First-principles data

Calculations on CaSnTe2 [P4/mmm] with PBEsol yield a V/N of 31.4 Å³/atom.
Calculations on Mn3V [Pm-3m] with MACE-MPA-0 (machine-learned potential) yield a V/N of 11.5 Å³/atom.
With PBEsol, we obtain for Ba2BiO6Ta [Pmm2] a V/N of 17.4 Å³/atom.
Calculations on AlMn2 [I4/mmm] ((110) in-plane biaxial strain of -0.5%) with HSE06 yield a V/N of 11.1 Å³/atom.
Calculations on Pd2Yb [Fd-3m] with LDA yield a V/N of 17.0 Å³/atom.
Calculations on antiperovskite AlCLu3 [Pm-3m] with LDA yield a V/N of 19.8 Å³/atom.
Calculations on CGe7 [Pmm2] ((010) in-plane biaxial strain of +1%) with GFN1-xTB (tight binding) yield a V/N of 21.4 Å³/atom.
With PET-MAD-S 1.6 (machine-learned potential), we obtain for Hg4S3Sn2Te3 [P3m1] a V/N of 25.7 Å³/atom.
Calculations on CrPt3 [P63/mmc] (ferromagnetic alignment) with PBEsol yield a V/N of 14.4 Å³/atom. In experiments on CrPt3 (Pm-3m), the volume is 14.52 Å³/atom (diffraction).
With HSE06, we obtain for CuInSbSe4 [Imma] a V/N of 24.6 Å³/atom.
Calculations on V4Cr [R-3m] (-2% uniaxial strain along [0001]) with r2SCAN yield a V/N of 12.8 Å³/atom.
With PBEsol, we obtain for BiCaIn2 [P4/mmm] a V/N of 27.0 Å³/atom.